Calculated properties

Formula	Space group	Case	expt.	Method	Remark	Result
chalcopyrite AgAlTe2	-	-	band gap 2.2 eV (chalcopyrite)	RS-DDH	-	calculated largest spacing between adjacent energy levels near the Fermi level 2.103 eV; calculated HOMO-LUMO energy gap ΔEHL 2.103 eV
Cd5ZnSe6	P1	-	-	HSE06 hybrid DFT	-	calculated largest spacing between adjacent energy levels near the Fermi level 1.641 eV; calculated HOMO-LUMO energy gap ΔEHL 1.641 eV
MgC2	P4_2/mnm	Ru dopant on a Mg site, 6.25% Ru substitution	-	MGGAC	-	calculated largest spacing between adjacent energy levels near the Fermi level 2.283 eV; calculated HOMO-LUMO energy gap ΔEHL 2.283 eV
zincblende SiGe	-	-	Si0.5Ge0.5 (alloy, amorphous): optical gap 1.45 eV (film, hydrogenated a-Si,Ge:H, about 50 at.% Ge, glow discharge, Tauc plot)	HSE06 hybrid DFT	-	calculated largest spacing between adjacent energy levels near the Fermi level 1.266 eV; calculated HOMO-LUMO energy gap ΔEHL 1.266 eV
Cd4MnSe4Te	I-4	-	-	HSE06 hybrid DFT	-	calculated largest spacing between adjacent energy levels near the Fermi level 1.536 eV; calculated HOMO-LUMO energy gap ΔEHL 1.536 eV; max. atomic spin moment ms 4.480 μB
Ba2MgBi2	Cmc2_1	-	-	HSE06 hybrid DFT	-	calculated largest spacing between adjacent energy levels near the Fermi level 0.947 eV; calculated HOMO-LUMO energy gap ΔEHL 0.947 eV
Sr7H12Br2	P-6	I dopant on a Br site (15-fold site), substitution level 1/6	-	CAM-B3LYP	-	calculated largest spacing between adjacent energy levels near the Fermi level 8.039 eV; calculated HOMO-LUMO energy gap ΔEHL 8.039 eV
In2GaAl4P7	Cm	-	-	HSE06 hybrid DFT	-	calculated largest spacing between adjacent energy levels near the Fermi level 2.167 eV; calculated HOMO-LUMO energy gap ΔEHL 2.167 eV
Sn3Ge4SeTe6	Cm	-	-	r2SCAN meta-GGA	doubtful	calculated largest spacing between adjacent energy levels near the Fermi level 0.297 eV; calculated HOMO-LUMO energy gap ΔEHL 0.297 eV
Lu4Zr3O12	P-1	-	-	r2SCAN+rVV10	-	calculated largest spacing between adjacent energy levels near the Fermi level 4.560 eV; calculated HOMO-LUMO energy gap ΔEHL 4.560 eV
RbBeCl3	C2/m	K dopant on a Rb site, substitution level 1/6	-	evGW0@r2SCAN	-	calculated largest spacing between adjacent energy levels near the Fermi level 8.684 eV; calculated HOMO-LUMO energy gap ΔEHL 8.684 eV
wolframite-type ScNbO4	-	Mn dopant on a Sc site, substitution level 1/4	undoped ScNbO4 (monoclinic wolframite-type, P2/c): band gap 4.8 eV (powder, UV-vis diffuse reflectance)	DD-r2SCANH	-	calculated largest spacing between adjacent energy levels near the Fermi level 2.991 eV; calculated HOMO-LUMO energy gap ΔEHL 2.991 eV; net magnetic moment of the simulation cell (spin only) 4 μB; max. atomic spin moment ms 3.553 μB